Simulation summary

- rubidium iron niobium oxide (Rb2Fe2Nb4O13) [C2/m]: PBE+U maximum atom-resolved spin moment 3.740 Bohr magnetons
- scandium indium nitride (Sc5In2N7) [R-3m]: DFT-LDA (remark: doubtful: it includes the strain energy of another functional's geometry) ΔEf -1.68 eV per atom
- ordered Si0.5Ge0.125Sn0.375 [P2], -3% biaxial strain in the (001) plane: MACE-MPA-0 (machine-learned potential) strain-induced change in total energy 11.27 meV atom⁻¹, average in-plane stress (tensile positive) -2.290 GPa
- sulvanite-type copper tantalum selenide, +2.4% uniaxial strain along [111], other dimensions held: GGA-PBEsol electron band mass 1.07 m_e
- Ga3NAs2 [P3m1], +0.5% uniaxial strain along [0001]: PBE+D4 DOS near EF (about ±0.2 eV) 0.106 states/eV per atom
- ordered BaHf0.25Zr0.25Ti0.5O3 [I4/mmm], +1% biaxial strain in the (001) plane, other dimensions held: GGA-PBEsol strain-induced change in total energy 3.171 meV atom⁻¹, average in-plane stress (tensile positive) 3.982 GPa
- hexagonal-diamond Ge [P63/mmc], at 3 GPa: GGA-PBEsol lattice constant a 3.942 Å, length of lattice vector c 6.497 Å, calculated density 5.518 g/cm^3, average distance from each atom to its closest neighbor 2.418 Å, smallest first-neighbour distance of germanium 2.418 Å, longest Ge bond length in the first coordination shell 2.431 Å [measured: Ge (P63/mmc): a = 3.986, c = 6.577 Å (nanostructure, synchrotron X-ray diffraction); Ge (cubic, Fd-3m) at ambient pressure: density = 5.323 g/cm³ (298 K)]
- HfZr3O8 [Immm]: MACE-MPA-0 (machine-learned potential) V/N 13.2 Å3/atom
- ordered PbS0.25Se0.75 [Pmm2]: r2SCAN+rVV10 (remark: doubtful) direction-averaged hole mass mh (harmonic mean) 0.128 m_e
- Ga8P3NAs4 [R3m]: r²SCAN bulk elastic modulus 83 GPa
- ordered WSe0.5Te1.5 [Pm], +3% uniaxial strain along [010], other dimensions held: r2SCAN+D3(BJ) DOS near EF (about ±0.4 eV) 0.229 states/eV per atom, strain-induced change in total energy 9.215 meV atom⁻¹, tension-positive uniaxial stress 3.870 GPa
- rhombohedral barium titanate: r²SCAN ΔEf -3.42 eV per atom [measured: BaTiO3 (P4mm): formation enthalpy = -1659.8 kJ/mol (298 K)]
- niobium [Fm-3m]: rev-vdW-DF2 V/N 18.6 Å3/atom [measured: Nb (Im-3m): volume = 18.56 Å³/atom (diffraction)]
- WSSe [P-3m1]: PBE+D3(BJ) G_VRH 35.23 GPa, Hill-averaged Young's modulus 88.12 GPa, elastic constant C11 222.3 GPa, elastic constant C12 47.91 GPa, elastic constant C13 17.96 GPa
- Ga2B2PSb3 [R3m]: LAK DOS near EF (about ±0.2 eV) 0.051 states/eV per atom
- FeMn [Pm-3m], at 10 GPa: MEAM (force field) (remark: without LO-TO splitting) highest optical phonon frequency at Γ 242 cm-1